Simulation summary

Q: What does PET-OMat-S (machine-learned potential) give for LiMgAs (space group P4/nmm) (remark: without LO-TO splitting)?
A: The highest Γ-point phonon frequency is 411 1/cm.

Q: What does DFT-PBEsol give for CNNbTi (space group P4/mmm, #123) (remark: without LO-TO splitting)?
A: The highest Γ-point phonon frequency is 610 1/cm.

Q: What does DFT-PBE give for BrSbZn2 (space group R-3m, #166) (remark: without LO-TO splitting)?
A: The highest Γ-point phonon frequency is 164 1/cm.

Task: estimate the DFT-PBEsol result for ZrO2 (space group Pca21) (+1% biaxial strain in the (001) plane) (remark: without LO-TO splitting).
Answer: highest Γ-point phonon frequency 698 1/cm
As measured, unstrained ZrO2 (monoclinic, P21/c) has a highest zone-centre phonon of 753 cm⁻¹ (powder, Raman spectroscopy).